monoclinic Cr2VTe4 (C2/m, No. 12), -3% biaxial strain in the (001) plane, other dimensions held by LDA → magnetic moment per atom 1.0 μB per atom
ZnTe (P6422) by PBE+D3(BJ) (remark: without LO-TO splitting) → top zone-centre optical mode 202 1/cm; vs measured: ZnTe (zinc blende, F-43m): highest zone-centre phonon 177 cm⁻¹ (single crystal, 300 K, off-resonance Raman)
GeSb2S4, sheet by rev-vdW-DF2 (remark: doubtful) → E_vac − E_CBM 6.1 eV
hexagonal RbCdCl3 (P6_3mc, No. 186) by HSE06@PBE → calculated direct band gap 4.818 eV
rhombohedral Cr3VSi4 (R3, No. 146) by MACE-MPA-0 (machine-learned potential) → formation energy per atom -0.4 eV per atom
AcN (P63mc), +1.5% biaxial strain in the (0001) plane by PBEsol → atomic volume 24 Å³ per atom
rhombohedral CdMg3SSe3 (R3m, No. 160) by LDA → density 3.777 g/cm³, ⟨dNN⟩ 2.490 Å, a-axis lattice constant 8.267 Å, cell parameter along the c axis 10.12 Å, average distance from the Mg site to its 4 nearest neighbors 2.515 Å
rhombohedral InSbSe3 (R3m, No. 160), +1.5% biaxial strain in the (0001) plane, other dimensions held by MACE-MPA-0+D3(BJ) (machine-learned potential) → E(ε) − E(0) 3.864 meV per atom, average in-plane stress (σxx + σyy)/2 (tensile > 0) 1.556 GPa
tetragonal Ba2FeTaO6 (P4/mmm, No. 123), spins alternating (110) planes by HSEsol → highest spin moment of any atom 4.129 μ_B
hexagonal AgRu3Si2 (P6/mmm, No. 191) by PW91 → spin polarisation near the Fermi level -20.54 %, highest spin moment of any atom 0.612 μ_B
trigonal BiScO3 (P3m1, No. 156) by SevenNet-l3i5+D3(BJ) (machine-learned potential) → formation energy per atom -2.3 eV per atom
tetragonal Pt3Zn2Al (P4/mmm, No. 123) by r2SCAN (remark: doubtful: it includes the strain energy of another functional's geometry) → formation energy per atom -0.8 eV per atom
Co2NiAgAl4 (Pmmm) by PBEsol → distance from aluminum to the furthest atom in its first coordination sphere 3.043 Å
CsCl-type RuSi (Pm-3m) by PBEsol → a-axis lattice constant 2.911 Å, density 8.698 g/cm³, ⟨dNN⟩ 2.521 Å, distance from ruthenium to the closest atom in its first coordination shell 2.521 Å, distance from ruthenium to the furthest atom in its first coordination sphere 2.521 Å; vs measured: a = 2.9 Å (α, CsCl type), density 8.5 g/cm³ (β, B2)
ZrTiNb4Si12 (P2) by RPBE (remark: doubtful: it includes the strain energy of another functional's geometry) → formation energy per atom -0.5 eV per atom
Ti2V2Si3Ge (Pm), +1% uniaxial strain along [010] by PBE → DOS near EF (about ±0.2 eV) 0.732 states/eV per atom, E(ε) − E(0) 0.721 meV per atom, uniaxial stress (tension positive) 1.614 GPa
tetragonal Li2La2Si3O10 (I4/mmm, No. 139) by PBEsol (remark: without LO-TO splitting) → top zone-centre optical mode 1070 1/cm
orthorhombic Cs2Pb2Cl3Br3 (Pmmm, No. 47), +2.4% uniaxial strain along [010], other dimensions held by HSE06@PBE → calculated energy gap 2.1 eV; vs measured: unstrained CsPbBr1.5Cl1.5 (alloy, Pnma): band gap 2.6 eV (diffuse reflectance)
tetragonal Rh2CoNiAl4 (P4/mmm, No. 123) by PET-OMat-S (machine-learned potential) → lowest zone-centre optic mode frequency (negative when imaginary) 142.0 1/cm
monoclinic Cd2AsPTe6 (Cm, No. 8), +1.5% uniaxial strain along [010], other dimensions held by HSEsol → calculated energy gap 0.6 eV
orthorhombic Ni5Al3 (Cmmm, No. 65), -1% biaxial strain in the (001) plane by LDA → atomic volume 11 Å³ per atom
orthorhombic Sr2LaTaO6 (Pmm2, No. 25) by PBEsol → electron effective mass m* 0.51 m₀
orthorhombic Fe3Co2 (Fmmm, No. 69) by PBEsol → spin polarisation near the Fermi level -36.10 %, highest spin moment of any atom 2.395 μ_B
TaSbO5 (I4mm) by TPSS → calculated energy gap 2.0 eV
NaTl-type LiCd (Fd-3m) by r2SCAN → atomic volume 19 Å³ per atom
TaVN2 (P3m1) by PET-OMat-S (machine-learned potential) (remark: doubtful: it relaxed to a cell whose proportions differ from the given one's by over 8%) → atomic volume 12 Å³ per atom
ScSbSe2Te, sheet, +1% biaxial strain in its plane by LDA → ⟨dNN⟩ 2.771 Å, vertical distance between the top and bottom atoms 6.596 Å, distance from scandium to the closest atom in its first coordination shell 2.783 Å, distance from scandium to the furthest atom in its first coordination sphere 2.802 Å
BaCaNb2O6 (P4/mmm), -2% biaxial strain in the (001) plane by PBEsol → a-axis lattice constant 3.952 Å, cell parameter along the c axis 8.158 Å, density 5.986 g/cm³, ⟨dNN⟩ 2.151 Å, distance from niobium to the closest atom in its first coordination shell 1.976 Å, distance from niobium to the furthest atom in its first coordination sphere 2.091 Å
orthorhombic Hf2WRuN4 (Pmmm, No. 47) by PBE (remark: doubtful) → formation energy per atom -0.7 eV per atom
rhombohedral Sc2InAlN4 (R3m, No. 160), +1.5% biaxial strain in the (0001) plane by PBEsol → directionally averaged hole effective mass (harmonic mean) 0.609 m₀, E(ε) − E(0) 7.009 meV per atom, average in-plane stress (σxx + σyy)/2 (tensile > 0) 6.968 GPa
Ni6GeSi (P4/mmm), -3.6% biaxial strain in the (001) plane by PBEsol → a-axis lattice constant 3.368 Å, cell parameter along the c axis 7.246 Å, density 9.149 g/cm³, ⟨dNN⟩ 2.382 Å, distance from germanium to the closest atom in its first coordination shell 2.382 Å, distance from germanium to the furthest atom in its first coordination sphere 2.506 Å
tetragonal CsRbFCl (P4mm, No. 99), +1% uniaxial strain along [110] by SevenNet-l3i5 (machine-learned potential) → atomic volume 36 Å³ per atom